DFT results

Rb2HOBr (010) surface (P2_1/m), thickness t = 4.4 Å
functional: HISS
computed smallest direct gap: 5.242 eV

ordered Mg0.4Cd0.6Te (100) surface (I-4m2), thickness t = 9.2 Å
functional: PBEsol+D3(BJ)
computed smallest direct gap: 1.926 eV
observed: Mg0.4Cd0.6Te (alloy, F-43m): band gap = 2.35 eV (film, 5 K)

Ba2Zr3O8 (110) surface (C2/m), thickness t = 5.7 Å
functional: HSEsol
computed smallest direct gap: 4.995 eV

AsSe2 (C2/m)
functional: HSE06+D3
computed smallest direct gap: 1.307 eV